First-principles data

Task: estimate the PET-OMAD-S (machine-learned potential) result for SnHgCu2S2Se2 [C2, no. 5].
Answer: volume 22.4 Å³ per atom

Task: estimate the revTPSS result for RuAlO3 [Pm-3m, no. 221].
Answer: volume 11.5 Å³ per atom

Q: What does PET-OMat-S (machine-learned potential) give for Fe4CrV5 [P4/mmm, no. 123]?
A: The volume is 12.0 Å³ per atom.

Task: estimate the GFN1-xTB (tight binding) result for PbPt7 [Fm-3m, no. 225] (-1% biaxial strain parallel to (110)).
Answer: volume 17.7 Å³ per atom

Q: What does optPBE-vdW give for kesterite-type ZnCu2GeTe4 (ε_[001] = +0.5%, uniaxial)?
A: The volume is 28.7 Å³ per atom.

Q: What does DFT (PBEsol) give for Cs2PbGe2Te4 [C2/m]?
A: The volume is 35.8 Å³ per atom.

Q: What does CHGNet 0.3.0 (machine-learned potential) give for CrLi2Br4 [C2/m, no. 12] (+1.6% biaxial strain parallel to (010))?
A: The volume is 24.6 Å³ per atom.

Q: What does r2SCAN+SOC give for Pb4Ni3Pt2 [P3m1, no. 156] (-2.25% biaxial strain parallel to (0001))?
A: The volume is 18.4 Å³ per atom.

Q: What does DFT (PBEsol) give for BiBa5PO2 [Cm, no. 8]?
A: The volume is 31.1 Å³ per atom.

As measured, unstrained MoSi2 (I4/mmm) has a volume of 13.42 Å³/atom (diffraction).
Task: estimate the SevenNet-0 (machine-learned potential) result for hexagonal MoSi2 (ε_[0001] = +1.5%, uniaxial).
Answer: volume 13.6 Å³ per atom

Experimentally, unstrained HgO (Imm2) has a volume of 16.13 Å³/atom (diffraction).
Q: What does r2SCAN+D3(BJ) give for HgO [P3221] (+2% uniaxial strain along [11-20]) (remark: doubtful: two programs disagree under rev-vdW-DF2)?
A: The volume is 16.3 Å³ per atom.

Q: What does DFT (PBEsol) give for FeNiSn [F-43m]?
A: The volume is 15.9 Å³ per atom.

When unstrained AlCu2Ti (Fm-3m) is measured, the volume is 13.66 Å³/atom (diffraction).
Task: estimate the MACE-MPA-0 (machine-learned potential) result for Heusler AlCu2Ti (-1.2% biaxial strain parallel to (111)).
Answer: volume 13.5 Å³ per atom

Task: estimate the DFT (r2SCAN) result for Cd4HgS3Te2 [Cm].
Answer: volume 29.0 Å³ per atom

Task: estimate the DFT (r2SCAN) result for BiSn4Cu2Ni6Sb [P1, no. 1].
Answer: volume 17.0 Å³ per atom

Measurements on unstrained C2H3N (Cmc21) find a volume of 10.74 Å³/atom (206 K, diffraction).
Q: What does HSE06+D3 give for β-acetonitrile (C2H3N) (ε_[010] = +3%, uniaxial)?
A: The volume is 10.2 Å³ per atom.